Simulation summary

We ran revPBE on wurtzite CuCl [P63mc] (-1.6% uniaxial strain along [1-100]) (remark: without LO-TO splitting) and found that its top zone-centre optical mode is 223 1/cm. When unstrained CuCl (F-43m) is measured, the highest zone-centre phonon is 166 cm⁻¹ (4.2 K, inelastic neutron scattering).

When Sc2Ti2O7 [Fd-3m, No. 227] (with the lattice vectors of Yb2Ti2O7) is calculated with PBEsol (remark: without LO-TO splitting), the top zone-centre optical mode is 769 1/cm.

When YLuO3 [R-3c] is calculated with MACE-MPA-0 (machine-learned potential) (remark: without LO-TO splitting), the top zone-centre optical mode is 634 1/cm.

When MnP2FeO6 [R3] is calculated with SevenNet-l3i5 (machine-learned potential) (remark: without LO-TO splitting), the top zone-centre optical mode is 1136 1/cm.

We ran PET-OMat-S (machine-learned potential) on an ultrathin sheet of GaTe (+1.5% in-plane biaxial strain) (remark: without LO-TO splitting) and found that its top zone-centre optical mode is 263 1/cm.

When ZrTaC2 [P4/mmm, No. 123] is calculated with r2SCAN (remark: without LO-TO splitting), the top zone-centre optical mode is 631 1/cm.

When HfZrO4 [P-4m2] (+1% biaxial strain in the (001) plane) is calculated with PBEsol (remark: without LO-TO splitting), the top zone-centre optical mode is 646 1/cm.

When Sc2InBiO6 [Cm] is calculated with SevenNet-0 (machine-learned potential) (remark: without LO-TO splitting), the top zone-centre optical mode is 612 1/cm.

When B2NP [R3m, No. 160] (+1.6% uniaxial deformation along [0001]) is calculated with GFN1-xTB (tight binding) (remark: without LO-TO splitting), the top zone-centre optical mode is 923 1/cm.

We ran PBE on HfN [P63/mmc, No. 194] (+1.2% uniaxial deformation along [0001]) (remark: without LO-TO splitting) and found that its top zone-centre optical mode is 622 1/cm.

When TiTaN [Cmmm] is calculated with PET-OMat-S (machine-learned potential) (remark: without LO-TO splitting), the top zone-centre optical mode is 685 1/cm.

When Ba2TiRuO6 [Fm-3m, No. 225] is calculated with SevenNet-0 (machine-learned potential) (remark: without LO-TO splitting), the top zone-centre optical mode is 670 1/cm.